crystal	space group	system	method	remark	result	measured
monoclinic HfO2	P21/c	+1.2% biaxial strain in the (001) plane	DFT-PBE	doubtful	orientationally averaged effective hole mass (harmonic average) 2.394 m₀	-
tetragonal Pd2Pt3	I4/mmm	-	SevenNet-0 (machine-learned potential)	-	elastic constant C44 81.76 GPa	-
rhombohedral AsScSeTe2	R3m	-	PBE+D3(BJ)	-	elastic constant C33 82.90 GPa; elastic constant C44 46.73 GPa; Voigt-Reuss-Hill Poisson ratio ν_VRH 0.228	-
L12 Pt3Fe	-	-	r2SCAN+rVV10	-	calculated E_gap 0.00 eV	-
CaIrO3-type Ga2O3	Cmcm	-	DFT-PBE	doubtful: it includes the strain energy of another functional's geometry	total-energy difference E − E_R-3c 255.4 meV per atom	-
rhombohedral AuFe	R-3m	-	DFT-PBE	-	electronic density of states near the Fermi level (within about 0.2 eV) 0.944 states/eV per atom; ⟨v_F⟩ 3.671 10⁵ m/s; electron spin polarization in an energy window around E_F -69.77 %; highest spin moment of any atom 2.885 μB	AuFe (P4/mmm): ordered moment 2.5 μB (film, for Fe)
tetragonal Zr2GeO6	I4/mmm	-	SevenNet-l3i5 (machine-learned potential)	-	lowest zone-centre optic mode frequency (negative when imaginary) -212.2 1/cm	-
lonsdaleite (C)	-	at 4 gigapascals	DFT-PBEsol	-	change in cell volume -0.869 %	-
Zr2AgNi	P4/mmm	-	DFT-PBEsol	-	θ_D^el 255.0 K	-
Fe2PdNiB4	Pm	-	DFT-PBE	doubtful	electronic density of states near the Fermi level (within about 0.2 eV) 0.305 states/eV per atom	-
HfZrO4	Cmmm	+1.6% uniaxial strain along [001], other dimensions held	GW (G₀W₀@PBE)	-	calculated E_gap 5.20 eV	-
cubic NaWO3	Pm-3m	-	PBE+U	doubtful	electronic density of states near the Fermi level (within about 0.2 eV) 0.203 states/eV per atom	-